Computed values

HfZrNb2Se8 (Pmm2) (at 7.5 GPa) was studied in PET-MAD-S 1.6 (machine-learned potential), where its volume equals 22 Å³/atom.
Within GGA-PBE, C2SiTi (R3m) (+1% uniaxial strain along [0001]) is found to have a volume of 12 Å³/atom.
In the lab, As2Mg2O7 (C2/m) shows a volume of 11.77 Å³/atom (diffraction). Within PBE+D3(BJ), thortveitite-type As2Mg2O7 is found to have a volume of 12 Å³/atom.
BaHfO6SnSr (P42/mmc) (-1.5% biaxial strain in the (001) plane) was studied in PET-MAD-S 1.6 (machine-learned potential), where its volume equals 14 Å³/atom.